compound  symmetry  case  method  remark  result  experiment
WNiO4  P2/c  -0.75% (001) biaxial strain  PW91  -  directional harmonic mean hole mass ⟨1/mh*⟩⁻¹ 2.312 m0; largest local spin magnetic moment μ_spin 1.546 Bohr magnetons  unstrained WNiO4 (P2/c): ordered moment 2.25 μB (single crystal, for Ni, single-crystal neutron diffraction)
ordered Sn0.5Ge0.5Se2  P-3m1  +2% (0001) biaxial strain  r2SCAN+D3(BJ)  -  lattice strain Δd/d0 of the (0001) planes -1.851 %  -
Sn8CuPd  C222  -  DFT (PBE)  doubtful: the k-mesh, or the interpolation on it, may be too coarse  unit-cell parameter a 6.497 Å; lattice constant b 11.83 Å  -
Cd2MgS3  P3m1  -  DFT (PBEsol)  -  bulk elastic modulus 60 GPa  -
Cr2AlNbSe6  R3  -  revPBE  -  computed E_gap 0.00 eV  -
Y2F3Cl3  P-6m2  -  DFT (PBEsol)  doubtful  avg. NN distance rNN 2.535 Å; c-axis lattice parameter 7.873 Å; mean distance d_avg of the 5 nearest atoms from the Y site 2.542 Å  -
ordered Hf0.5Ti1.5N  Amm2  +1% (010) biaxial strain  DFT (PBE)  -  computed E_gap 0.00 eV  -
stishovite (SiO2)  P4_2/mnm  -  DFT (r2SCAN)  -  static k value 10.6  SiO2 (amorphous): static permittivity 3.9 (298 K)
AlGa2P2As  P3m1  -  MACE-MPA-0+D3(BJ) (machine-learned potential)  -  E_form -0.43 eV/atom  -
AlP  F-43m  cell parameters taken from AlAs  DFT (PBEsol)  -  avg. NN distance rNN 2.460 Å; mean distance d_avg of the 4 nearest atoms from the P site 2.460 Å  -
3C-Ag  -  at a pressure of 9 GPa  DFT (r2SCAN)  -  D(E) averaged from about 0.2 eV below to about 0.2 eV above EF 0.245 states/eV per atom; mean carrier speed at the Fermi energy 15.09 10⁵ m/s  -
CrFeNb2O8  Imm2  -  PBE+U  -  unit-cell parameter a 6.711 Å; lattice constant b 6.715 Å; c-axis lattice parameter 6.136 Å  -